Simulation summary

* PtAu14Zn [Amm2]: r²SCAN V/N 17 A^3/atom
* Al2Ba3F12 [Pnnm]: r²SCAN V/N 14 A^3/atom [experiment: volume = 14.12 Å³/atom (diffraction)]
* LaEuRu4Si4 [P4/mmm]: r²SCAN V/N 18 A^3/atom
* C7H10N2O2 [P-1]: r2SCAN+rVV10 V/N 8 A^3/atom [experiment: volume = 8.66 Å³/atom (150 K, diffraction)]
* MnY2C4 [P-1]: r²SCAN V/N 13 A^3/atom
* Mg31CuO32 [P4/mmm]: r2SCAN+U V/N 9 A^3/atom
* GdPd3As2 [C2/m]: r²SCAN V/N 18 A^3/atom
* Bi3Nb12Sb [Pmmm]: r²SCAN V/N 19 A^3/atom
* Sn2La4C [I4/mmm]: r²SCAN V/N 32 A^3/atom
* BaCaCdBr6 [P-31c]: r2SCAN+rVV10 V/N 35 A^3/atom
* Zn2PbRb2Se4 [C2/m]: r2SCAN+rVV10 V/N 29 A^3/atom
* Ni7Mg4Ge6 [Im-3m]: r²SCAN V/N 14 A^3/atom